Crystal; Symmetry; Case; Theory; Remark; Result; observed
ordered Sn0.5Ge0.5O2; I-4m2, No. 119; under 10 GPa pressure; DFT-PBEsol; without LO-TO splitting; highest zone-center phonon frequency 848 cm⁻¹; -
BaTaNbO6; Cm; +1.5% uniaxial strain along [001], other dimensions held; DFT (LDA); -; "energy relative to the unstrained cell 1.633 meV/atom; uniaxial stress, positive in tension 2.227 GPa"; -
TiNbRu3Ga; Amm2, No. 38; +3% [001] uniaxial strain, lateral dimensions fixed; PET-OMat-S (machine-learned potential); -; "energy relative to the unstrained cell 12.58 meV/atom; uniaxial stress, positive in tension 8.778 GPa"; -
cubic CdSe; F-43m, No. 216; -1.5% uniaxial deformation along [110]; optB86b-vdW; -; volume 29 Å³ per atom; unstrained CdSe (P63mc): volume = 28.05 Å³/atom (diffraction)
ordered In0.5Ga0.5S; P2_1/m, No. 11; -; MACE-MPA-0 (machine-learned potential); -; bulk modulus 10 GPa; -
ZrNiCuSi2; I-4m2, No. 119; -; hybrid DFT (HSE06); -; "density of states within about 0.2 eV of the Fermi level 0.197 states/eV per atom; shear modulus (Hill average) 95.06 GPa; Young's modulus (Hill average) 240.3 GPa; elastic constant C11 266.2 GPa; elastic constant C12 108.6 GPa; elastic constant C13 123.4 GPa"; -
LaCr2Si2C; P4/mmm, No. 123; +0.5% uniaxial deformation along [001]; hybrid DFT (HSE06); -; lowest optical phonon at the zone centre (negative if imaginary) 169.3 cm⁻¹; -
Hg3In3As2PSe3; Cm, No. 8; (010) biaxial strain, ε = +1.5%; DFT (r2SCAN); -; volume 29 Å³ per atom; -
Hf2NbAl; P4/mmm, No. 123; -; rev-vdW-DF2; -; calculated band gap 0.0 eV; -
AgAlO2; P63/mmc; +1% biaxial strain in the (0001) plane; DFT-PBEsol; without LO-TO splitting; highest zone-center phonon frequency 769 cm⁻¹; unstrained AgAlO2 (3-layer polytype, R-3m): highest zone-centre phonon = 711 cm⁻¹ (powder, Raman)
PbCdTe2; P3m1, No. 156; -; vdW-DF3-opt1; -; volume 33 Å³ per atom; -
Mg2CdZn3S6; P3m1; -; DFT (r2SCAN); -; formation energy -1.0 eV per atom; -
wurtzite ZnS; P6_3mc, No. 186; -; DFT (r2SCAN); without LO-TO splitting; highest zone-center phonon frequency 339 cm⁻¹; ZnS (F-43m): highest zone-centre phonon = 276.9 cm⁻¹ (inelastic neutron scattering at room temperature)
B2PSb; R3m, No. 160; +1% uniaxial deformation along [11-20]; DFT-PBEsol; -; volume 15 Å³ per atom; -
SrMo2Si2C; P4/mmm; -; DFT (r2SCAN); -; volume 17 Å³ per atom; -
Ta4TiN5; P-6m2, No. 187; -; DFT-PBEsol; -; volume 10 Å³ per atom; -